Computed values

## tin monoxide (Pmn21, orthorhombic), +2% (001) biaxial strain
rVV10 results
V/N: 20.0 Å³ per atom
expt.: unstrained SnO (P4/nmm): volume 17.46 Å³/atom (diffraction)